First-principles data

delafossite AgInO2 (R-3m), +2.4% uniaxial strain along [1-100] by HSEsol -> computed lowest direct bandgap 2.571 eV, strain energy per atom 3.821 meV/atom, tension-positive uniaxial stress 3.546 GPa [observed: unstrained AgInO2 (3-layer polytype, R-3m): smallest direct gap 3.0 eV (powder, diffuse reflectance)]
MoPt (Pmma), +2.4% shear strain between [010] and [001] by DFT-r2SCAN -> electronic density of states near the Fermi level (within about 0.2 eV) 0.657 states/eV per atom, average Fermi velocity 4.008 10⁵ m/s, strain energy per atom 3.699 meV/atom, shear stress component 3.202 GPa
gamma-GaSe (R3m) by ωB97X -> computed lowest direct bandgap 5.969 eV [observed: band gap 2.0 eV]
Ta2W4Ru (R-3m) by r²SCAN+SOC -> volume 16.1 Å3/atom
ordered In0.5Ga0.5P0.25As0.75 (R3m), at 4 GPa by DFT-r2SCAN -> minimum optical phonon frequency ω_min at the Γ point (imaginary modes negative) 37.80 1/cm
Ba3SrTa2O9 (P-3m1), +2% biaxial strain in the (0001) plane, other dimensions held by EV93 -> computed lowest direct bandgap 3.678 eV
ordered Ba0.25Sr0.75NiSi (I4mm), +2.25% biaxial strain in the (100) plane, other dimensions held by DFT-PBEsol (remark: without LO-TO splitting) -> maximum zone-center phonon frequency (no LO-TO splitting) 352 1/cm
Ag2Au2SnPbO4 (C2), +0.5% biaxial strain in the (001) plane by DFT-PBEsol (remark: doubtful) -> ε(0) 15.8
BaLaCu2Sb2 (P-3m1) by DFT-HSE06 -> electronic density of states near the Fermi level (within about 0.2 eV) 0.457 states/eV per atom
half-Heusler NbIrGe, +3% uniaxial strain along [111], other dimensions held by AM05+SOC -> computed lowest direct bandgap 1.000 eV
Ti2AlSi (P4/mmm) by HSE12 -> bulk elastic modulus 143 GPa
AlN (Fm-3m), -1% biaxial strain in the (111) plane by DFT-r2SCAN -> strain energy per atom 4.248 meV/atom, average in-plane stress (tensile positive) -8.099 GPa
CaSn2N2 (R-3m) by optB86b-vdW -> me* 1.23 mₑ
Co2AlGa2 (P-3m1) by PET-OMat-S (machine-learned potential) -> volume 13.8 Å3/atom
Ni6AgSb (P-6m2) by SevenNet-l3i5 (machine-learned potential) -> formation energy from the elements -0.01 eV/atom
In4NPAs2 (P3m1), +1.5% biaxial strain in the (10-10) plane by DFT (LDA) -> electronic density of states near the Fermi level (within about 0.2 eV) 0.115 states/eV per atom
ZnCN2 (I-4m2) by HSE06+BSE -> binding energy of the lowest Q = 0 exciton 0.659 eV, lowest bright exciton energy 4.322 eV, n(589 nm) with excitonic effects 1.961
Ti3Ir2CoAl3 (P-62m) by DFT-HSE06 -> total magnetic moment per atom 0.04 Bohr magnetons per atom
MgRh5 (P-62m), -1% biaxial strain in the (0001) plane by MACE-MPA-0 (machine-learned potential) -> volume 14.1 Å3/atom
Ca2PdNiZn (Imm2), +3% biaxial strain in the (001) plane by DFT-r2SCAN -> volume 20.8 Å3/atom
rhombohedral BiFeO3 (R3c), -1% uniaxial strain along [0001] by PBEsol+U -> largest local magnetic moment (spin contribution) 4.268 μB [observed: unstrained BiFeO3 (rhombohedrally distorted perovskite, R3c): ordered moment 4.11 μB (single crystal, for Fe)]
Na2InScSeS3 (Pm) by DFT-r2SCAN -> ε(0) 15.3
AlBNP (P3m1), at 5 GPa by PET-MAD-S 1.6+D3(BJ) (machine-learned potential) -> volume 11.0 Å3/atom
MnPb2 (I4/mcm), on the lattice of MnSn2 by rev-vdW-DF2 -> electronic density of states near the Fermi level (within about 0.4 eV) 0.664 states/eV per atom, near-EF spin polarization -19.22 %, largest local magnetic moment (spin contribution) 2.388 μB